DFT results

At the MACE-MPA-0 (machine-learned potential) level, rock-salt HgS shows a longitudinal wave velocity of the polycrystalline aggregate of 3.296 km/s, a transverse acoustic velocity vT in polycrystalline form of 1.514 km/s and a Debye temperature ΘD from the average sound velocity of 181.6 K. Experiment gives HgS (cinnabar, P3121) a longitudinal speed of sound of 2.4 km/s and a transverse speed of sound of 1.27 km/s. Experiment gives HgS (phase not stated) a Debye temperature of 152 K (calorimetric, extrapolated to 0 K).
According to PBEsol, δ-Ni2Al3 (P-3m1) has a formation energy per atom of -0.62 eV per atom. Experiment gives Ni2Al3 (P-3m1) a formation enthalpy of -282.4 kJ/mol, or -0.5854 eV/atom (hexagonal, 298 K).
According to PBEsol, RbN2 (I4/mmm) (+1.5% biaxial strain in the (100) plane) has a lowest zone-centre optic mode frequency (negative when imaginary) of 164.2 1/cm.
At the WC level, Ti2TaNi2PdGe3 (Amm2) (+1.5% biaxial strain in the (001) plane) shows a theoretical energy gap of 0.00 eV.
According to LDA, ordered GeS0.5Se0.5 (Pmn2_1) has a theoretical energy gap of 0.44 eV. In the lab, GeS0.5Se0.5 (alloy, Pnma) shows a band gap of 1.28 eV (optical absorption).
According to PET-OMat-S (machine-learned potential), the cobalt vanadium silicide CoVSi2 (P4/mmm) (remark: without LO-TO splitting) has a highest-frequency Γ mode without LO–TO splitting of 397 1/cm.
According to PBE+D3(BJ), the rhenium tungsten sulfide ReWS4 (Pm) (uniaxial strain ∥ [100]: +3%, transverse dimensions constant) has an average nearest-neighbor distance of 2.396 Å, a smallest first-neighbour distance of rhenium of 2.382 Å and a maximum first-shell bond length around rhenium of 2.412 Å.
According to PBE+D3(BJ), the tantalum selenide TaSe2 (P6_3/mmc) has a cell volume per atom of 21.5 Å3/atom. In the lab, it shows a volume of 21.58 Å³/atom (diffraction).
At the r2SCAN+rVV10 level, MgCo2O4 (Pmmn) (-3.6% biaxial strain in the (100) plane, other dimensions held) shows a strain-induced change in total energy of 36.29 meV/atom and a mean in-plane stress (negative in compression) of -18.59 GPa.
According to PBEsol, SnSi3 (R3m) (+0.5% uniaxial strain along [11-20]) has a cell volume per atom of 23.4 Å3/atom.
According to rSCAN, ZnSnPAs (P3m1) (remark: doubtful: it includes the strain energy of another functional's geometry) has a formation energy per atom of -0.21 eV per atom.
At the PBEsol level, Mg2TeSe (P-6m2) shows a stiffness matrix element C33 of 115.9 GPa, a stiffness matrix element C44 of 21.48 GPa, a Poisson's ratio (Voigt–Reuss–Hill average) of 0.295, a longitudinal wave velocity of the polycrystalline aggregate of 4.455 km/s, a transverse acoustic velocity vT in polycrystalline form of 2.400 km/s and a Debye temperature ΘD from the average sound velocity of 280.3 K.
At the PBEsol level, CrTiHfN3 (P3m1) (-1.2% uniaxial strain along [0001]) shows an electronic DOS in a window of about ±0.4 eV centered on the Fermi energy of 0.334 states/eV per atom, a maximum atom-resolved spin moment of 1.997 Bohr magnetons, a strain-induced change in total energy of 1.622 meV/atom and an applied uniaxial stress (σ > 0 for tension) of -3.943 GPa.
At the r²SCAN level, In2Al2AsSb3 (R3m) shows a cell volume per atom of 30.5 Å3/atom.
According to r2SCAN+rVV10, In2Al4N3Sb3 (P3m1) (at 2 gigapascals) has a cell volume per atom of 18.1 Å3/atom.
At the PBEsol level, Sc4AlN5 (R-3m) shows a cell volume per atom of 10.6 Å3/atom.